Formula & Space group & System & Functional & Remark & Result & experimental value \\
\hline
barium lead zirconium sulfide Ba₃PbZrS₆ & R-3c & potassium-on-barium substitution & the study of a defect (r2SCAN, against HSE06's band edges) & - & defect formation enthalpy at mid-gap EF under the growth conditions most favourable to the defect -0.22 eV & - \\
TaSi₂N₄ & P6₃/mmc & without spin polarization & r2SCAN meta-GGA & - & calculated band gap 0.00 eV & - \\
niobium cobalt aluminum antimonide Nb₂Co₂AlSb & P-4m2 & (101)-oriented surface, without spin polarization & r2SCAN meta-GGA & may be polar & surface energy σ 2.11 J m⁻² & - \\
intermetallic NiCu₂In₄Sn₂ & P-3m1 & - & GGA-PBEsol & - & average volume per atom 20.3 Å^3/atom & - \\
Ba₃IF₅ & P4/nmm & - & r2SCAN meta-GGA & - & average volume per atom 23.4 Å^3/atom & - \\
thallium indium chloride TlInCl₂ & Fm-3m & - & r2SCAN+rVV10 & - & B0 31 GPa & - \\
CoPt & I41/amd & - & r2SCAN meta-GGA & - & maximum atomic magnetic moment μ_max 2.14 Bohr magnetons; μ_0M_s 1.05 T; modulus of the electron spin polarization P(EF) 55 %; energy change from FM to the most stable non-FM ordering 94 meV per magnetic atom & CoPt (CuAuI type, P4/mmm): ordered moment 1.6 μB (for Co, atomically ordered); CoPt (L1_0, P4/mmm): saturation magnetisation 1.01 T (298 K) \\
Si₂ON₂ & R-3m & - & rev-vdW-DF2 & - & density 3.17 g/cm^3; energy relative to competing phases 139 meV per atom & Si2ON2 (orthorhombic, Cmc21): density 2.81 g/cm³ (theoretical density) \\
tantalum molybdenum oxide Ta₂MoO₆ & P2/m & - & r2SCAN+U & - & density 8.59 g/cm^3 & - \\
Hf4InN & P2/m & - & r2SCAN meta-GGA & - & density 12.45 g/cm^3; energy relative to competing phases 70 meV per atom; cohesive energy Ec 6.18 eV atom⁻¹; density of states at the Fermi level 0.42 per eV per atom & - \\
Ca2Be2As2S & R-3m & - & r2SCAN+rVV10 & - & E_f -1.25 eV atom⁻¹ & - \\
La3AlN & P63/mmc & (20-21) surface & r2SCAN meta-GGA & - & surface energy σ 0.96 J m⁻² & - \\
intermetallic BaLaAu₂Zn & Pmmn & - & r2SCAN meta-GGA & - & E_f -0.64 eV atom⁻¹ & - \\
Zr18O4N17 & C2/m & - & GGA-PBEsol & - & density 6.96 g/cm^3; energy relative to competing phases 70 meV per atom; density of states at the Fermi level 0.29 per eV per atom & - \\
silver palladium oxide AgPdO₃ & Cmmm & - & r2SCANh & - & calculated band gap 0.00 eV & - \\
magnesium beryllium selenide MgBeSe₂ & I-42d & neutral vacancy on the magnesium sublattice, Mg-rich & r2SCAN+rVV10 & - & formation energy E_f 5.18 eV & - \\
copper tantalum oxide Cu₃Ta₂O₈ & P-1 & - & r2SCAN meta-GGA & - & G-modulus 57 GPa; Young's modulus (Y) 149 GPa & - \\
zinc manganese platinum telluride Zn₃₇Mn₂PtTe₄₀ & Pm & - & r2SCAN+rVV10 & - & average volume per atom 28.2 Å^3/atom & - \\
CaFe₂WSb(PO₄)₆ & P1 & - & r2SCAN+U & - & G-modulus 50 GPa; Young's modulus (Y) 119 GPa & - \\
K₄BaTeBr₄ & I4/m & - & HSE06 hybrid DFT & - & calculated band gap 3.10 eV & - \\
Nb₄O₉(O₂) & P1 & - & derived from HSE06, and from the study of self-trapping (r2SCAN, with the carrier's self-interaction removed), with any spin-orbit correction & - & calculated energy gap, corrected for any spin-orbit coupling, minus the depth of the self-trapped hole (STH) state measured from the VBM 1.53 eV & - \\
alpha-MoO3 & Pnma & - & r2SCAN+U & - & B0 74 GPa & - \\
Fe3Al2 & Pmmm & (101) surface & r2SCAN meta-GGA & - & surface energy σ 1.70 J m⁻² & - \\
spinel CoCr₂O₄ & - & - & r2SCAN meta-GGA & - & maximum atomic magnetic moment μ_max 2.42 Bohr magnetons; μ_0M_s 0.49 T; energy change from FM to the most stable non-FM ordering -83 meV per magnetic atom & saturation moment per atom 0.0257 μB (spinel, 4 K) \\
Ba₇Sr₆Hg(O₂)₁₄ & P1 & - & r2SCAN meta-GGA & - & B0 74 GPa & - \\
Sc10Mg5B12F3 & P31m & - & r2SCAN meta-GGA & - & E_f -1.06 eV atom⁻¹ & - \\
potassium gadolinium bromide K₂GdBr₅ & Pnma & - & an estimate of Ce³⁺'s light (PBEsol ΔSCF and a learned potential's force constants, scaled to measurement) & - & estimated photon energy of 5d → 4f emission from trivalent cerium 3.46 eV & - \\
Mg₅FeSiO₈ & Immm & - & HSE06 hybrid DFT & - & calculated smallest direct band-gap energy Eg,dir 3.77 eV; density 3.81 g/cm^3; energy relative to competing phases 46 meV per atom & - \\
wurtzite BP & - & - & r2SCAN+rVV10 & - & G-modulus 175 GPa; Young's modulus (Y) 391 GPa & BP (F-43m): shear modulus 136 GPa, Young's modulus 362 GPa (polycrystal, nanoindentation) \\
aluminum technetium nitride AlTcN₂ & P-4m2 & neutral vacancy on the aluminum sublattice & r2SCAN meta-GGA & - & change in total cell magnetization due to one vacancy 0.00 Bohr magnetons & - \\
KNaNi₂Rh₂AlSi₃ & P4mm & - & r2SCAN+rVV10 & - & E_f -0.47 eV atom⁻¹ & - \\
ZnSe & Pnnm & - & r2SCAN+rVV10 & - & average volume per atom 22.6 Å^3/atom & ZnSe (F-43m): volume 22.76 Å³/atom (diffraction) \\